Simulation summary

MgAgZn (P-6m2, hexagonal) was studied in r2SCAN (remark: without LO-TO splitting), where its ω_max(Γ) equals 203 cm⁻¹. Mg2Cd2ZnS5 (Imm2, orthorhombic) was studied in PET-MAD-S 1.6 (machine-learned potential) (remark: without LO-TO splitting), where its ω_max(Γ) equals 402 cm⁻¹. Within PBEsol, aluminum arsenide (P4_2/mnm, tetragonal) (remark: without LO-TO splitting) is found to have an ω_max(Γ) of 374 cm⁻¹. Experiment gives AlAs (zinc blende, F-43m) a highest zone-centre phonon of 363 cm⁻¹ (Raman). Within PBEsol+D3(BJ), BaCu2SiS4 (I-42m, tetragonal) (remark: without LO-TO splitting) is found to have an ω_max(Γ) of 532 cm⁻¹. Within PET-MAD-S 1.6 (machine-learned potential), TiRh5 (Cmmm) (-1% uniaxial strain along [001]) (remark: without LO-TO splitting) is found to have an ω_max(Γ) of 244 cm⁻¹. Al2Ge2O7 (C2/m, monoclinic) was studied in SevenNet-l3i5 (machine-learned potential) (remark: without LO-TO splitting), where its ω_max(Γ) equals 1054 cm⁻¹. ReB2-type ruthenium diboride ([0001] axis strained uniaxially by -1%) was studied in HSE06 (remark: without LO-TO splitting), where its ω_max(Γ) equals 761 cm⁻¹. BiCuO4 (Cmmm, orthorhombic) (biaxially strained by +1% in the (001) plane) was studied in HISS (remark: doubtful: it relaxed to a cell whose proportions differ from the given one's by over 8%; without LO-TO splitting), where its ω_max(Γ) equals 757 cm⁻¹. Within r2SCAN, lutetium niobate (I4_1/amd, tetragonal) (pressure: 6 GPa) (remark: without LO-TO splitting) is found to have an ω_max(Γ) of 951 cm⁻¹. RbAuSe (Cmcm, orthorhombic) was studied in PBEsol (remark: without LO-TO splitting), where its ω_max(Γ) equals 236 cm⁻¹. Within rVV10, Y2GeBr2 (R-3m) (remark: without LO-TO splitting) is found to have an ω_max(Γ) of 217 cm⁻¹. vacancy-ordered double perovskite cesium hafnium bromide (Fm-3m, cubic) was studied in PBEsol (remark: without LO-TO splitting), where its ω_max(Γ) equals 199 cm⁻¹. Within PBEsol, InAl7N5AsP2 (Pm, monoclinic) ([010] axis strained uniaxially by -1%) (remark: without LO-TO splitting) is found to have an ω_max(Γ) of 712 cm⁻¹. Within r2SCAN, alpha-quartz GeO2 (P3121) (-0.8% uniaxial strain along [1-100]) (remark: without LO-TO splitting) is found to have an ω_max(Γ) of 944 cm⁻¹. Measurements on unstrained GeO2 (P3121) find a highest zone-centre phonon of 960 cm⁻¹ (Raman). Within r²SCAN+D3(BJ), Ta2NbPtS8 (Pmm2, orthorhombic) (remark: without LO-TO splitting) is found to have an ω_max(Γ) of 397 cm⁻¹. Sr2Pd2Ag (Immm, orthorhombic) (under +2.25% shear between [010] and [100]) was studied in r2SCAN (remark: without LO-TO splitting), where its ω_max(Γ) equals 158 cm⁻¹.